Simulation summary

| Compound | Symmetry | experiment | Theory | Remark | Result |
|---|---|---|---|---|---|
| orthorhombic Cr2CoNi6 | #69 | - | r²SCAN | - | log moment slope with log volume 1.95; hydrostatic bulk modulus 177 GPa |
| CeAuZn | Pnma | - | r²SCAN | metallic, and in good metals electrons carry most of the heat | bulk over shear modulus 3.05; longitudinal sound speed 3.22 km/s; transverse sound speed 1.54 km/s; mean sound speed 1.73 km/s; Debye temperature 184 K; minimum lattice thermal conductivity 0.45 W/(m K) |
| orthorhombic Ba2MgZrS5 | #36 | - | r2SCAN+rVV10 | - | electron mass (along a) 0.29 m_e; electron mass (along c) 1.1 m_e; electron mass (along b) 5.8 m_e |
| triclinic Zr2ON2 | #1 | - | r²SCAN | - | hole mass (at 12° from [101]) 0.88 m_e; hole mass (at 20° from [011]) 2.7 m_e; hole mass (at 16° from [110]) 8.4 m_e |
| Sr2BiGaSe5 | Cmc21 | - | r2SCAN with spin–orbit coupling | - | valence spin splitting 25 meV; conduction spin splitting 5 meV; conduction spin splitting coefficient α 0.19 eV Å |
| SrPtGeSi | Cmcm | - | r²SCAN | - | bulk modulus 90 GPa |
| tetragonal Tl4GaI5 | #79 | - | r2SCAN+rVV10 | - | volume 40 Å³/atom |
| orthorhombic ScCuB | #63 | - | r²SCAN | - | colour CIELAB (L*) 74; colour CIELAB (a*) 2; colour CIELAB (b*) 0.00; colour CIELAB (C*) 2 |
| K2VTe3 | P-1 | - | r2SCAN+rVV10 | - | electron mass (at 4° from b) 2.8 m_e; electron mass (at 5° from [10−1]) 8.2 m_e |
| Th2ScAl3 | P63/mmc | - | r²SCAN | - | mean Bader basin volume (Th) 27.9 Å³; mean Bader basin volume (Sc) 12.7 Å³; mean Bader basin volume (Al) 23.3 Å³ |
| tetragonal GdSb2O4I | #123 | - | r²SCAN | - | field gradient Vzz (I) 16.8 ×10²¹ V/m²; field gradient's asymmetry (I) 0.00; quadrupole coupling size (I) 280 MHz; highest NQR line (I) 83.9 MHz |
| K2NHS2O6 | C2/c | density = 2.515 g/cm³ | r²SCAN | - | energy above hull 55 meV/atom; cohesive energy 4.16 eV/atom; density 2.52 g/cm³ |
| triclinic Cs3NbF6 | #2 | - | r2SCAN shifted to the HSE06 gap | - | refractive index at long wavelengths 1.53; electronic permittivity 2.34; refractive index at 589 nm 1.54; birefringence at long wavelengths 0.020; birefringence at 589 nm 0.023; onset of direct absorption at 1 per μm 4.25 eV |
| monoclinic indium sesquitelluride | #12 | In2Te3 (F-43m): volume = 35.18 Å³/atom (diffraction) | r2SCAN+rVV10 | - | volume 36 Å³/atom |
| tetragonal Sr4Sb2N | #139 | - | r2SCAN+rVV10 | - | magnetisation 0.018 T; spin polarisation at Fermi level -22 % |
| orthorhombic BaAg2In3 | #63 | - | r²SCAN | - | volume 26 Å³/atom |
| GaOF | Fddd | - | r²SCAN | - | quadrupole coupling size (O) 0.286 MHz; highest NQR line (O) 0.086 MHz; field gradient Vzz (F) 14.7 ×10²¹ V/m²; field gradient's asymmetry (F) 0.09 |
| orthorhombic TlCuHfSe3 | #63 | - | r²SCAN | - | bulk over shear modulus 1.75; longitudinal sound speed 3.05 km/s; transverse sound speed 1.74 km/s; mean sound speed 1.93 km/s; Debye temperature 200 K; minimum lattice thermal conductivity 0.44 W/(m K) |
| tetragonal CaRu4Sn6 | #121 | - | r²SCAN | - | calculated band gap with spin-orbit coupling 0.00 eV |
| cubic TaMnRuSn | #216 | - | r²SCAN | - | electrons per atom (filled shells, Sn 5s) 1.2; band centre from the valence band top (filled shells, Sn 5s) -9.40 eV; electrons per atom (filled shells, Sn 5p) 2.9; band centre from the valence band top (filled shells, Sn 5p) -4.65 eV |
| Rb3Y3TiS8 | R-3m | - | r2SCAN+rVV10 | - | electron mass (in the ab plane) 1.5 m_e; electron mass (along c) 4.2 m_e |
| K3Al2H9 | P63/mmc | - | r2SCAN shifted to the HSE06 gap | - | refractive index at 589 nm (across c) 1.69; refractive index at 589 nm (along c) 1.73 |
| Sc4CP2 | Pbam | - | r²SCAN | - | net moment 0.2 μB/atom |
| monoclinic Na2SiS3 | #14 | - | r²SCAN | - | electrons per atom (filled shells, Si 3p) 2.2; electrons per atom (filled shells, S 3p) 4.9; band centre from the valence band top (filled shells, S 3p) -1.67 eV |